First-principles data

crystal	symmetry	system	experimental value	method	result
lead cadmium sulfide (Pb₂CdS₃)	No. 164	-	-	r2SCAN	cell parameter a 4.097 Å; c-axis lattice parameter 10.06 Å
SrS3	-	(100) film, about 13 Å thick	-	PBEsol	cell parameter a 3.855 Å; b-axis lattice constant 6.645 Å; average nearest-neighbour interatomic distance 2.308 Å; height difference Δz between the highest and lowest atoms 12.57 Å
Ti5Ga2Sn	Fmmm	Al substituting for Sn, 1 in 4	-	r2SCAN	cell parameter a 9.700 Å; b-axis lattice constant 9.737 Å; c-axis lattice parameter 11.53 Å; mean distance between the dopant and its 10 nearest neighbours 2.785 Å; change in cell volume per atom -0.914 %
CuBaPS₄	No. 82	-	-	HSE06	cell parameter a 6.807 Å; c-axis lattice parameter 8.114 Å; mass density 3.181 g/cm³; average nearest-neighbour interatomic distance 2.244 Å; closest atom–atom distance 2.056 Å
Al6NAsSb4	C2	-	-	r2SCAN	cell parameter a 5.783 Å; b-axis lattice constant 17.16 Å; c-axis lattice parameter 5.794 Å; β angle of the conventional unit cell 90.04 degrees
BaSn2Ge2	I4/mmm	-	-	r2SCAN	cell parameter a 5.023 Å; c-axis lattice parameter 11.34 Å
MgLa₂Zn intermetallic	No. 123	substitutional hafnium impurity at the lanthanum site, 1 of 16 replaced	-	r2SCAN	cell parameter a 3.788 Å; c-axis lattice parameter 7.825 Å; mean distance between the dopant and its 13 nearest neighbours 3.348 Å; change in cell volume per atom -2.662 %
delafossite CuScO₂	No. 166	-	a = 3.216, c = 17.089 Å (3-layer polytype, diffraction)	r2SCAN	cell parameter a 3.223 Å; c-axis lattice parameter 17.10 Å